According to GGA-PBE, a 2D form of WTe2 has an electron affinity of 3.62 eV.

At the PET-OMat-S (machine-learned potential) level, Ta2TiCrO8 in Imm2 shows a bulk modulus of 184 GPa.

According to RPBE, Pd3AuBiSn in P3m1 has a volume of 19.5 Å³/atom.

According to GGA-PBE, Hf2ZrCrC4 in C2/m has a magnetic moment of 0.21 μB/atom.

As measured, Ag2CO3 (P21/m) has a volume of 12.57 Å³/atom (diffraction). According to GGA-PBE, monoclinic Ag2CO3 has a volume of 13.6 Å³/atom.

According to LDA, InGa2Al2P5 in Imm2 (-3.6% biaxial strain in the (010) plane) has a theoretical band gap of 0.64 eV.

At the GGA-PBE level, WNiAl2 in Fm-3m shows a volume of 13.9 Å³/atom.

At the MACE-MPA-0 (machine-learned potential) level, Ca3SnO in Pm-3m (on the lattice of Sr3SnO) shows a shear modulus (Hill average) of 26.02 GPa, a Young's modulus (Hill average) of 57.44 GPa, an elastic constant C11 of 46.05 GPa, an elastic constant C12 of 13.21 GPa and an elastic constant C44 of 35.42 GPa.